At the DFT (r2SCAN) level, the (100) surface of Pd₃Co (No. 139) (film 7.6 angstroms in thickness) shows a work function of 4.86 eV.

According to DFT (r2SCAN), the (010) surface of In2Ga3AsSb4 (Imm2) (4.4 Å film) has a surface energy of 0.44 J/m².

At the DFT (r2SCAN) level, Sn₆Co₆Ti (No. 191) (remark: doubtful) shows a volume of 16.0 Å³ per atom.

At the DFT (r2SCAN) level, IrBa₂O₄ (No. 123) (remark: not the ground state) shows a largest spin moment on one atom of 1.355 μB. As measured, IrBa2O4 (I4/mmm) has an ordered moment of 0.34 μB (for Ir, muon spin rotation).

At the DFT (r2SCAN) level, a neutral Si-site vacancy (next to 6 Ti) in MoTi₅C₄Si₂ (No. 156) (48 atoms/cell) shows a density of states within about 0.4 eV of the Fermi level of 0.365 states/eV per atom.

At the DFT (r2SCAN) level, a neutral Nb-site vacancy in ordered Ta₁.₅Nb₁.₅Pt (No. 155) (32-atom supercell, elemental reference states) shows a formation energy of 2.40 eV.

At the r2SCAN+rVV10 level, Pb substituting for In (site 1 of 2) in YSc2In3Se6 (C2/m) (1 in 9) shows a net spin moment of the cell of 0.998 μB and a largest spin moment on one atom of 0.290 μB.

At the hybrid DFT (HSE06) level, Ni₂CoMgN (No. 123) shows a largest spin moment on one atom of 1.707 μB.

According to DFT-PBEsol, the (001) surface of NaRuBi2O6 (P21/c) (16.0 Å film) (remark: not the ground state; doubtful: two programs disagree under PBEsol) has a density of states within about 0.2 eV of the Fermi level of 0.368 states/eV per atom and a spin polarisation near the Fermi level of -5.68 %.

At the mBEEF level, the (101) surface of Rb2TeCl6 (I4/m) (11.8 Å film) (remark: doubtful: it includes the strain energy of another functional's geometry) shows a surface energy of 0.09 J/m².

According to DFT-PBEsol, a neutral O-site vacancy in RhRuSr₂O₆ (No. 148) (30-atom supercell, elemental reference states) has a formation energy of 3.11 eV.

According to DFT (r2SCAN), the (100) surface of ZrMoO4 (Cmmm) (6.7 Å film) has a computed band gap of 0.00 eV.

According to SOGGA, a neutral Br vacancy in RbMnCl2Br (I4/mcm) (30-atom cell) (remark: doubtful) has a net spin moment of the cell of 0.002 μB and a largest spin moment on one atom of 4.215 μB.

At the DFT (r2SCAN) level, the (11-20) surface of SrPtAs (P-6m2) (4.3 Å film) shows a computed band gap of 0.00 eV. Measurements on bulk SrPtAs (P63/mmc) find a band gap of 0 eV (a metal, no gap).

At the HSE12 level, Sc4CS3 (I4/mmm) shows a density of states within about 0.4 eV of the Fermi level of 0.269 states/eV per atom.

At the optB88-vdW level, the (112̄0) surface of ordered Sr₀.₃₇₅Ca₀.₆₂₅ (No. 166) (film 8.0 angstroms in thickness) (remark: doubtful: it includes the strain energy of another functional's geometry) shows a surface energy of 0.50 J/m².